DFT results

formula, symmetry, functional, result, experimental value
Cs2PoBr6, Fm-3m, the RPA on formation and cohesion (on PBEsol's orbitals), ΔEf^RPA -1.31 eV/atom; cohesive energy E_coh from ACFDT-RPA 2.37 eV/atom, -
HfNb3Ge, I4/mmm, r²SCAN, energy relative to the most stable decomposition products 61 meV/atom; D(EF) 0.79 per eV per atom, -
AgNbO3, R-3, r²SCAN, cell volume per atom 13.5 Å³/atom, "AgNbO3 (Pbcm): volume = 12.15 Å³/atom (292 K, diffraction)"
LiSr2ReO6, I4/m, HSE, Eg (HSE06) 3.29 eV, -
FeMoO4, I4_1/a, r²SCAN, cell volume per atom 10.9 Å³/atom, -
Ca2Y3Si3, P6_3/mcm, r²SCAN, enthalpy of formation -0.68 eV/atom, -
TiCrB3, Cmcm, GGA-PBE, crystallographic density Dx 5.18 g/cm^3; energy relative to the most stable decomposition products 53 meV/atom; cohesive energy Ec 6.43 eV/atom; D(EF) 0.48 per eV per atom, -
Ba2CuHgO4, P4/mmm, r²SCAN, total magnetic moment per atom 0.00 μ_B/atom, -
ScCo2Zn, Fm-3m, r²SCAN, maximum local magnetic moment 1.08 μB; μ0M 0.00 T; abs((N_↑ − N_↓)/(N_↑ + N_↓)) at EF 0.0 %; energy by which FM order is favored over the best competing order -61.7 meV per magnetic atom, -
AlTiBO5, P2_1, r²SCAN, crystallographic density Dx 3.85 g/cm^3; energy relative to the most stable decomposition products 72 meV/atom; cohesive energy Ec 6.61 eV/atom, -
Ca3CuO2F4, P4/mmm, r²SCAN, crystallographic density Dx 3.82 g/cm^3; energy relative to the most stable decomposition products 9 meV/atom; cohesive energy Ec 5.28 eV/atom, -
CaTiO3, R-3, DD-RSH-CAM, computed lowest direct band-to-band transition energy minus band gap in DD-RSH-CAM 0.01 eV, -
LiAl3P2S2, F-43m, HSE, computed band-gap energy 2.39 eV, -
Li3Rh5Ir4, Imm2, GGA-PBE, bulk modulus B 211 GPa, -
Sr2Cu3O2(BO3)2, C2/m, GGA-PBE, crystallographic density Dx 3.97 g/cm^3; energy relative to the most stable decomposition products 87 meV/atom; cohesive energy Ec 5.25 eV/atom; D(EF) 0.26 per eV per atom, -
CaBe2F6, P2, DD-RSH-CAM, computed band-gap energy 14.72 eV, -
K6LaSb3, C2/m, HSE, computed band-gap energy 1.46 eV, -
CoMnTe, F-43m, GGA-PBE, cell volume per atom 16.8 Å³/atom, -
Cs2Ba3Sn12, P-31m, r²SCAN, cell volume per atom 41.1 Å³/atom, -
Fr2KScBr6, Fm-3m, r2SCAN+rVV10, enthalpy of formation -2.03 eV/atom, -
scheelite-type NaLaW2O8, I-4, "an optimally tuned hybrid (PBE-based, with a spin-orbit correction)", computed difference between the minimum direct gap and the fundamental gap with the optimally tuned hybrid functional 0.09 eV, -
UTaN3, Pnma, r²SCAN, cell volume per atom 12.3 Å³/atom, -
Al9O3N7, R3m, r²SCAN, total magnetic moment per atom 0.00 μ_B/atom, -
CsHgCl3, P2_13, GGA-PBE, cell volume per atom 49.3 Å³/atom, CsHgCl3 (P21/c): volume = 31.11 Å³/atom (diffraction)